Calculated properties

SnSi3 [P3m1], point defect V(Sn)^{×}, 36-atom host supercell, Sn-rich regime by SevenNet-0 (machine-learned potential) -> ΔEf 1.3 eV
SnSiGe2 [R3m], (11-20) surface, 4.2 Å film, hydrogen-capped by PBE -> nucleus-to-nucleus film thickness excluding hydrogen atoms 2.171 angstrom, shortest distance between non-H atoms 2.411 angstrom
rutile IrO2, point defect V(O)^{×}, 24-atom supercell by r2SCAN+rVV10 -> density of states within about 0.4 eV of the Fermi energy 0.466 states/eV per atom
In4AlPAs4 [Cm], point defect V(In)^{×} (site 1 of 4), 30-atom supercell by r2SCAN -> average nearest-neighbor outward relaxation at the defect site -0.276 angstrom, largest displacement of a host atom 0.382 angstrom
(10-10)-oriented Fe3Co3NiPd2 surface [P31m], d_slab = 15.4 Å by PBEsol -> mean nearest-neighbour distance 2.417 angstrom, distance between the top and bottom atomic planes of the slab 14.36 angstrom, minimum interatomic distance 2.303 angstrom
C15 TiCo2, point defect Zr(Ti), 1 in every 8 substituted by PBEsol -> density of states within about 0.4 eV of the Fermi energy 1.377 states/eV per atom
TlPbPS4 [Pnma], Sn substituting for P, 1 in 4 by PBEsol -> a-axis lattice constant 12.71 angstrom, cell parameter along the b axis 6.315 angstrom, length of lattice vector c 8.672 angstrom, average distance from the dopant site to its 4 nearest neighbors 2.395 angstrom, ΔV_atom/V_atom 1.441 %
WMoO6 [Amm2], freestanding sheet, number of layers: 2 by rev-vdW-DF2 (remark: doubtful) -> electron work function 9.0 eV
Re2N [P63/mmc] by revPBE -> density of states within about 0.2 eV of the Fermi energy 0.372 states/eV per atom
wurtzite SnC [P63mc], (11-20) surface, 5.3 Å film, hydrogen-capped by PBEsol -> nucleus-to-nucleus film thickness excluding hydrogen atoms 3.537 angstrom, shortest distance between non-H atoms 2.156 angstrom
wurtzite CdS [P63mc], (10-10) surface, 7.3 Å film by revPBE -> EA 4.2 eV [measured: CdS (P63mc): electron affinity 4.8 eV (single crystal, photoemission)]
(11-20)-oriented Al5PAs4 surface [R3m], d_slab = 6.0 Å by PBEsol -> IP 5.4 eV